{"formula": "SiSn", "sg": "P63mc", "case": "at 2 GPa", "xc": "PBE0@PBE", "calculated band gap [eV]": 1.33}
{"formula": "zinc sulfide (ZnS)", "sg": "P6_3mc", "case": "initial space group P63mc, form 1", "experiment": "ZnS (phase not stated): band gap 3.68 eV (300 K, direct)", "xc": "DFT-PBEsol", "calculated band gap [eV]": 2.10}
{"formula": "aluminum phosphide (AlP)", "sg": "F-43m", "case": "in the AlAs lattice", "experiment": "unstrained AlP (F-43m): band gap 2.45 eV (300 K, indirect absorption edge)", "xc": "HSE06@PBE", "calculated band gap [eV]": 2.48}
{"formula": "Na5LiS6", "sg": "Amm2", "case": "-2.25% biaxial strain parallel to (001)", "xc": "HSE06@PBE", "calculated band gap [eV]": 1.63}
{"formula": "orthorhombic LaScO3", "sg": "Pnma", "case": "+4.5% uniaxial strain along [100]", "experiment": "unstrained LaScO3 (Pnma): band gap 6.0 eV (onset of optical conductivity)", "xc": "DFT-PBEsol", "calculated band gap [eV]": 3.77}
{"formula": "TaNb3C3", "sg": "R3m", "case": "+1.5% biaxial strain in the (0001) plane, other dimensions held", "xc": "DFT-PBE", "calculated band gap [eV]": 0.00}
{"formula": "MoSeTe", "sg": "P-6m2", "case": "shear strain of +3.6% between the [11-20] and [1-100] directions", "xc": "GW (G0W0@PBE)", "calculated band gap [eV]": 0.88}
{"formula": "epsilon-gallium telluride", "experiment": "GaTe (layered, C2/m): band gap 1.8 eV (0 K)", "xc": "GW (G0W0@PBEsol)", "calculated band gap [eV]": 0.83}
{"formula": "Cr2SbBr2I", "sg": "Pmm2", "xc": "DFT (LDA)", "calculated band gap [eV]": 0.00}
{"formula": "germanium dioxide (GeO2)", "sg": "I4_1/amd", "experiment": "GeO2 (rutile, P42/mnm): band gap 4.6 eV", "xc": "GW (G0W0@PBE)", "calculated band gap [eV]": 4.03}
{"formula": "W3Nb4", "sg": "R3m", "case": "in the W3Mo4 lattice", "xc": "DFT-PBEsol", "calculated band gap [eV]": 0.00}
{"formula": "In3ScO6", "sg": "R3", "case": "in the In3GaO6 lattice", "xc": "DFT-PBE", "calculated band gap [eV]": 2.27}